Simulation summary

Q: What does DFT-PBEsol give for a sheet of TaMoSeS3?
A: The electronic density of states near the Fermi level (within about 0.4 eV) is 0.542 states/eV per atom and the mixing enthalpy ΔH_mix with respect to TaMoSe4 and TaMoS4 in the same 2D structure is 7.367 meV atom⁻¹.

Task: estimate the DFT (LDA) result for As_S (next to 1 Ge and 2 Sn) in SnGeS3Se [#12] (1 in every 12 substituted).
Answer: substitution energy E_sub 1.6 eV

Task: estimate the DFT-PBEsol result for Cs2MgCdBr6 (cesium magnesium cadmium bromide) [#164].
Answer: average electronic part of the relative permittivity 3.390, n_avg (long-wavelength limit, mean over directions) 1.841 and ne − no 0.031

Task: estimate the DFT-r2SCAN result for ZrFeBiPbO6 [#44].
Answer: maximum local spin moment 4.051 μ_B

Q: What does DFT-PBEsol give for AgCuSn intermetallic [#139]?
A: The enthalpy of formation is 0.0 eV/atom.

Task: estimate the DFT-PBEsol result for C_N (site 3 of 4) in Ga3AlN4 (gallium aluminum nitride) [#156] (1 in every 16 substituted) (remark: doubtful: it includes the strain energy of another functional's geometry).
Answer: substitution energy E_sub 4.5 eV

Q: What does DFT-r2SCAN give for EuAg3Au2 [Cmmm]?
A: The maximum local spin moment is 6.565 μ_B.

Task: estimate the rSCAN result for NbW2Si6 [C2/m].
Answer: electronic density of states near the Fermi level (within about 0.2 eV) 0.262 states/eV per atom

Task: estimate the DFT-PBEsol result for V_O[0] (site 5 of 5) in LaAs3O9 [#20] (26-atom supercell).
Answer: computed largest eigenvalue gap in the neighborhood of the Fermi level 2.952 eV and computed energy separation between the highest filled and lowest empty states 2.952 eV

Q: What does DFT-r2SCAN give for the (11-20) surface plane of Y2GaInN4 (yttrium gallium indium nitride) [#166] (5.0 Å thick film)?
A: The ionisation energy is 3.5 eV.

Q: What does DFT (LDA) give for the (10-10) surface of ZrNiAl [P-62m] (11.9 Å film) (remark: doubtful: it includes the strain energy of another functional's geometry)?
A: The specific surface energy is 2.6 J m-2.

Q: What does DFT-r2SCAN give for MoSiC2 [#156]?
A: The electronic density of states near the Fermi level (within about 0.4 eV) is 0.385 states/eV per atom.

Q: What does PBEsol+D3(BJ) give for Cd4TeSe2S [#111]?
A: The bulk modulus K is 56 GPa.

Task: estimate the PET-OMat-S (machine-learned potential) result for the (001) surface of Fe2Co3 [I4/mmm] (14.2 Å film).
Answer: specific surface energy 2.6 J m-2

Q: What does DFT-r2SCAN give for BaNi2As2 (barium nickel arsenide) [#12]?
A: The computed bandgap is 0.0 eV.
Experiment gives it a band gap of 0 eV (a metal, no gap).

Q: What does DFT-PBEsol give for the (001) surface of tetragonal LaC2 [I4/mmm] (13.1 Å film)?
A: The electronic density of states near the Fermi level (within about 0.2 eV) is 0.328 states/eV per atom.